DFT results

In the lab, KAlO2 (Pbca) shows a volume of 14.35 Å³/atom (diffraction). Within DFT (PBEsol), the potassium aluminum oxide KAlO2 (P-3m1) is found to have a volume of 11 A^3/atom.
Within DFT-LDA, the magnesium aluminum selenide MgAl2Se4 (I-42m) is found to have a volume of 24 A^3/atom.
the tin silicide Sn2Si3 (Imm2) (under 1.5 GPa pressure) was studied in GFN1-xTB (tight binding), where its volume equals 25 A^3/atom.
PdP2 (C2/c) was studied in DFT (PBEsol), where its volume equals 16 A^3/atom.